- AlGaPt2Sr (#119): HSE03 volume 20.1 Å³ per atom
- ScPo (#194): PET-MAD-S 1.6 (machine-learned potential) volume 28.3 Å³ per atom [experiment: volume = 26.50 Å³/atom (diffraction)]
- Cu2Ir (#164): PBEsol volume 12.5 Å³ per atom
- B-V2O5 (C2/c): PBEsol volume 10.1 Å³ per atom [experiment: V2O5 (Pmmn): volume = 12.80 Å³/atom (292 K, diffraction)]
- Pt2IBr3 (#1): PET-OMat-S (machine-learned potential) volume 35.4 Å³ per atom
- L12 CoNi3 (#221), +2.4% (001) biaxial strain: MEAM (force field) volume 11.2 Å³ per atom
- LiSb3O4I2 (#38): PBEsol volume 18.9 Å³ per atom
- Au3AgCs6I2 (#107): AM05 volume 42.4 Å³ per atom
- Pt3Ir5 (#123): LDA volume 14.3 Å³ per atom
- Sn3TiS3Se5 (#156), +1.6% uniaxial strain parallel to [1-100]: PET-MAD-S 1.6+D3(BJ) (machine-learned potential) volume 24.1 Å³ per atom
- Li2RbCsTe2 (#99): PET-OMAD-S (machine-learned potential) volume 32.7 Å³ per atom
- TiSTe (#186): rev-vdW-DF2 volume 23.5 Å³ per atom